DFT results

* Ge1 Si2 Ti2 (space group Immm), fixed Ti2PtSi2 cell: r²SCAN electronic DOS in a window of about ±0.2 eV centered on the Fermi energy 0.657 states/eV per atom, Drude plasma energy ħω_p averaged over directions 4.864 eV, product of resistivity and electron mean free path, averaged over directions 10.13 10⁻¹⁶ Ω m²
* Ba1 Mo1 O6 Sb1 (space group P312): PBEsol+U+SOC electronic DOS in a window of about ±0.2 eV centered on the Fermi energy 0.279 states/eV per atom
* PtAl6 (space group C2/m): GGA-PBEsol electronic DOS in a window of about ±0.2 eV centered on the Fermi energy 0.343 states/eV per atom
* Au1 Ge1 Sr1 (space group P-6m2): HSE electronic DOS in a window of about ±0.2 eV centered on the Fermi energy 0.320 states/eV per atom, mean Fermi velocity ⟨vF⟩ 8.010 10⁵ m/s
* In1 Mg1 Sc1 Zn1 (space group Pmmm): AM05 electronic DOS in a window of about ±0.2 eV centered on the Fermi energy 0.495 states/eV per atom, mean Fermi velocity ⟨vF⟩ 6.235 10⁵ m/s
* SiS (silicon monosulfide) (space group Cmc21), biaxial ε∥ = +2%, (010) plane: rVV10 electronic DOS in a window of about ±0.2 eV centered on the Fermi energy 0.034 states/eV per atom, strain energy 6.434 meV/atom, avg. in-plane stress (+ = tension) 2.216 GPa
* GdCuMnGe2 (space group I-4m2), -1.2% biaxial strain in the (100) plane: GGA-PBEsol electronic DOS in a window of about ±0.2 eV centered on the Fermi energy 0.532 states/eV per atom, spin polarization near the Fermi level -27.72 %, largest local magnetic moment (spin contribution) 7.059 μB, strain energy 3.020 meV/atom, avg. in-plane stress (+ = tension) -2.466 GPa
* Co2B (dicobalt boride) (space group I4/mcm), biaxial ε∥ = +0.8%, (001) plane: HSE electronic DOS in a window of about ±0.2 eV centered on the Fermi energy 0.239 states/eV per atom, spin polarization near the Fermi level -14.85 %, largest local magnetic moment (spin contribution) 1.701 μB, strain energy 1.304 meV/atom, avg. in-plane stress (+ = tension) 2.103 GPa; vs experiment: unstrained Co2B (tetragonal CuAl2-type, I4/mcm): ordered moment = 0.8 μB (for Co)
* C1 Cu2 La1 Ru2 (space group P4/mmm): HSE electronic DOS in a window of about ±0.2 eV centered on the Fermi energy 0.593 states/eV per atom
* Mo1 Re1 S6 Ti1 (space group P3m1): rVV10 electronic DOS in a window of about ±0.2 eV centered on the Fermi energy 0.463 states/eV per atom, modulus of rigidity (Hill average) 26.25 GPa, modulus of elasticity (Hill average) 67.84 GPa, stiffness matrix element C11 149.0 GPa, stiffness matrix element C12 78.98 GPa, stiffness matrix element C13 14.51 GPa
* Ga3 Ni1 Sr1 (space group I4mm): GGA-PBEsol electronic DOS in a window of about ±0.2 eV centered on the Fermi energy 0.497 states/eV per atom, modulus of rigidity (Hill average) 36.00 GPa, modulus of elasticity (Hill average) 92.74 GPa, stiffness matrix element C11 122.9 GPa, stiffness matrix element C12 27.25 GPa, stiffness matrix element C13 61.34 GPa
* Al1 Li1 Mo1 Os1 (space group F-43m): WC electronic DOS in a window of about ±0.2 eV centered on the Fermi energy 0.129 states/eV per atom
* Cd1 Ga1 Zr6 (space group Pm-3): r²SCAN electronic DOS in a window of about ±0.2 eV centered on the Fermi energy 0.547 states/eV per atom
* Fe1 V2 (space group P-3m1), at p = 5 GPa: GGA-PBEsol electronic DOS in a window of about ±0.2 eV centered on the Fermi energy 0.575 states/eV per atom
* Cu1 La2 Pd1 Zn4 (space group Amm2): GGA-PBEsol electronic DOS in a window of about ±0.2 eV centered on the Fermi energy 0.465 states/eV per atom, modulus of rigidity (Hill average) 29.25 GPa, modulus of elasticity (Hill average) 78.36 GPa, Poisson's ratio (Voigt–Reuss–Hill average) 0.339, polycrystalline longitudinal sound velocity 3.920 km/s, shear sound speed (polycrystalline) 1.933 km/s
* Nb2 Te6 Zr1 (space group P-31m), fixed ZrTi2Te6 cell: HSE electronic DOS in a window of about ±0.2 eV centered on the Fermi energy 0.584 states/eV per atom
* Al1 Cu1 Pt2 (space group I4/mmm): HISS electronic DOS in a window of about ±0.2 eV centered on the Fermi energy 0.177 states/eV per atom, mean Fermi velocity ⟨vF⟩ 12.80 10⁵ m/s
* Bi1 In1 O2 Y6 (space group Fm-3m), uniaxially strained by +1% along [110], zero transverse strain: TASK electronic DOS in a window of about ±0.2 eV centered on the Fermi energy 0.857 states/eV per atom
* SbAlNP (space group P2221), on the lattice of GaAlNP: r2SCAN+rVV10 electronic DOS in a window of about ±0.2 eV centered on the Fermi energy 0.146 states/eV per atom
* Cd1 N2 W1 (space group P63mc): r2SCAN+SOC electronic DOS in a window of about ±0.2 eV centered on the Fermi energy 0.150 states/eV per atom
* Ca1 N2 Ta1 (space group R-3m): HSEsol+SOC electronic DOS in a window of about ±0.2 eV centered on the Fermi energy 0.258 states/eV per atom, mean Fermi velocity ⟨vF⟩ 7.092 10⁵ m/s
* Ga5 La1 Ni1 (space group P4/mmm): HSE electronic DOS in a window of about ±0.2 eV centered on the Fermi energy 0.364 states/eV per atom
* Cu2 Ni1 Sr1 (space group R3m): LDA (VWN) electronic DOS in a window of about ±0.2 eV centered on the Fermi energy 0.469 states/eV per atom, mean Fermi velocity ⟨vF⟩ 5.285 10⁵ m/s
* Ag1 Pt1 (space group P-6m2): vdW-DF3-opt1 electronic DOS in a window of about ±0.2 eV centered on the Fermi energy 0.409 states/eV per atom, mean Fermi velocity ⟨vF⟩ 8.586 10⁵ m/s
* Hf1 Li1 Sc2 (space group P4/mmm): OFR2 electronic DOS in a window of about ±0.2 eV centered on the Fermi energy 1.217 states/eV per atom, mean Fermi velocity ⟨vF⟩ 2.139 10⁵ m/s
* Cd4MgTe5 (space group R-3m): HSE electronic DOS in a window of about ±0.2 eV centered on the Fermi energy 0.272 states/eV per atom
* gamma-TiAl (space group P4/mmm): mBEEF electronic DOS in a window of about ±0.2 eV centered on the Fermi energy 1.118 states/eV per atom, mean Fermi velocity ⟨vF⟩ 2.955 10⁵ m/s
* Ga1 Pd4 Sc2 Zn1 (space group P4/mmm): HSE electronic DOS in a window of about ±0.2 eV centered on the Fermi energy 0.449 states/eV per atom
* Ca3 Pt1 Sr1 (space group Pm-3m): r2SCAN+rVV10 electronic DOS in a window of about ±0.2 eV centered on the Fermi energy 0.646 states/eV per atom
* Au3 V1 (space group I4/mmm): r²SCAN (remark: not the ground state) electronic DOS in a window of about ±0.2 eV centered on the Fermi energy 0.741 states/eV per atom, mean Fermi velocity ⟨vF⟩ 3.330 10⁵ m/s, spin polarization near the Fermi level 44.75 %, largest local magnetic moment (spin contribution) 2.470 μB, Drude plasma energy ħω_p averaged over directions 4.663 eV, ħω_p,ab 4.819 eV
* Ca2 Cr1 O4 (space group I4/mmm): GGA-PBEsol electronic DOS in a window of about ±0.2 eV centered on the Fermi energy 0.332 states/eV per atom, spin polarization near the Fermi level 87.21 %, largest local magnetic moment (spin contribution) 1.469 μB
* Ag2 Co1 Sn1 (space group P63/mmc): HSE (remark: doubtful: the run may have ended in a false, metastable or unconverged electronic or spin state) electronic DOS in a window of about ±0.2 eV centered on the Fermi energy 0.279 states/eV per atom, spin polarization near the Fermi level -10.84 %, largest local magnetic moment (spin contribution) 1.968 μB